First-principles data

Pd2Ga in Pnma by PBE+D3 => volume 14.4 Å³/atom; vs experiment: volume = 14.54 Å³/atom (diffraction)